Simulation summary

According to optB86b-vdW, Ge1 Ni2 Pt2 Si3 [Pm] has a DOS near EF (about ±0.2 eV) of 0.241 states/eV per atom.
According to GGA-PBEsol, Mg1 O2 Zn1 [Pm] (+2% biaxial strain in the (010) plane) has a maximum distance from Zn to its first-shell neighbors of 2.014 Å and an ε⊥ (normal to the (010) plane) of -1.978 %.
According to GGA-PBEsol, gamma-SnF2 [P41212] (+2% biaxial strain in the (001) plane, other dimensions held) has a frequency of the lowest Γ-point optical mode (negative values denote imaginary frequencies) of 40.04 cm-1, a mean electronic dielectric constant ε∞ of 3.552, a long-wavelength refractive index n∞ averaged over polarisation directions of 1.885 and an optical birefringence (extraordinary minus ordinary) of 0.006.
In the lab, LiTaO3 (R3c) shows a volume of 10.56 Å³/atom (diffraction). According to MACE-MPA-0 (machine-learned potential), LiTaO3 [R3] (R3 order with 71% unlike pairs) has a cell volume per atom of 12.5 Å³/atom.
According to GGA-PBEsol, Cu3 Mg1 O4 [P3m1] has a formation energy from the elements of -1.01 eV per atom.
At the GGA-PBEsol level, Ba2SnTi3O9 [P4/mmm] shows a cell volume per atom of 12.3 Å³/atom.
At the GGA-PBEsol level, N3 Nb1 Ta2 [P-62m] (+1.5% shear strain between [1-100] and [11-20]) shows a DOS near EF (about ±0.2 eV) of 0.127 states/eV per atom, an energy difference ΔE with respect to the unstrained lattice of 1.251 meV/atom and a shear stress of 2.387 GPa.
At the PET-OMAD-S (machine-learned potential) level, N5 Nb2 Ta3 [Amm2] (+0.5% biaxial strain in the (001) plane) shows a cell volume per atom of 10.7 Å³/atom.
According to SevenNet-l3i5 (machine-learned potential), Al1 Th2 [I4/mcm] has a frequency of the lowest Γ-point optical mode (negative values denote imaginary frequencies) of 46.30 cm-1.
According to GGA-PBEsol, Al1 N4 Sc1 Y2 [P-42m] (remark: doubtful) has a mean electronic dielectric constant ε∞ of 6.698 and a long-wavelength refractive index n∞ averaged over polarisation directions of 2.588.
According to vdW-DF, C5 Si7 [P3m1] (at 3 GPa) has a DOS near EF (about ±0.4 eV) of 0.175 states/eV per atom.
According to GGA-PBEsol, Mo7 Si8 Zr1 [Pmmm] has a formation energy from the elements of -0.17 eV per atom.
As measured, unstrained CdTe (F-43m) has a highest zone-centre phonon of 141 cm⁻¹ (Raman scattering). According to GGA-PBEsol, zinc blende CdTe (+3.6% uniaxial strain along [001]) (remark: without LO-TO splitting) has a maximum zone-center phonon frequency (no LO-TO splitting) of 143 cm-1.
In the lab, Au (Fm-3m) shows a shear modulus of 27 GPa (approximate value), a Young's modulus of 77 GPa (298 K, commercial purity), a C11 of 191 GPa (cubic, 298 K) and a C12 of 164 GPa (single crystal, 298 K, adiabatic). At the GGA-PBE level, Au [Fm-3m] shows a DOS near EF (about ±0.2 eV) of 0.293 states/eV per atom, a mean magnitude of the group velocity on the Fermi surface of 13.28 10⁵ m/s, a shear modulus (VRH average) of 19.38 GPa, an E_VRH of 55.55 GPa, an elastic stiffness constant C11 of 153.4 GPa and an elastic stiffness constant C12 of 130.9 GPa.
Measurements on GaPO4 (C2221) find a = 6.967, b = 6.967, c = 6.866 Å (diffraction, on the paper's own axes). Measurements on unstrained GaPO4 (orthorhombic (pseudotetragonal), C2221) find a density of 3.26 g/cm³ (metastable modification, X-ray density). According to GGA-PBEsol, GaPO4 [C2221] (-1.6% uniaxial strain along [010]) has an a of 7.040 Å, a cell length b of 6.917 Å, a c lattice constant of 6.966 Å, a volumetric mass density of 3.225 g/cm3, a mean NN distance of 1.589 Å and a shortest P nearest-neighbour distance of 1.542 Å.
According to PBE+U, Cs2 F5 Ni1 Rb1 [P4/mbm] has a largest local spin magnetic moment μ_spin of 1.780 μB.
In the lab, unstrained La2O3 (P-3m1) shows a highest zone-centre phonon of 408 cm⁻¹ (single crystal, Raman spectroscopy). At the GGA-PBEsol level, hexagonal La2O3 [P-3m1] (-0.75% biaxial strain in the (10-10) plane) (remark: without LO-TO splitting) shows a maximum zone-center phonon frequency (no LO-TO splitting) of 442 cm-1.
At the GGA-PBEsol level, In1 N2 Y1 [P4/mmm] (-2% biaxial strain in the (001) plane) shows an a of 3.305 Å, a c lattice constant of 4.837 Å, a volumetric mass density of 7.285 g/cm3, a mean NN distance of 2.337 Å, a shortest N nearest-neighbour distance of 2.337 Å and a maximum distance from N to its first-shell neighbors of 2.418 Å.
At the EAM (force field) level, WMoAgAl5 [P4/mmm] shows a bulk modulus B of 64 GPa.
At the GGA-PBEsol level, C2 Zr3 [P63/mmc] (on the lattice of Ta3C2) shows a DOS near EF (about ±0.2 eV) of 0.153 states/eV per atom.
At the r²SCAN level, S8 Ti2 V1 W1 [Cmm2] shows a maximum distance from Ti to its first-shell neighbors of 2.485 Å.
According to GGA-PBE, Co8CN [Fm-3m] has a magnetic moment of 1.25 μ_B/atom.
At the GGA-PBEsol level, Lu1 O7 Sc1 Si2 [C2/m] (C2 order with 67% unlike pairs) shows a direction-averaged hole mass mh (harmonic mean) of 3.226 m0.
At the HSE06@PBE level, Cd1 Te2 Zn1 [P-4m2] (-3% biaxial strain in the (001) plane) shows a calculated band gap of 1.46 eV.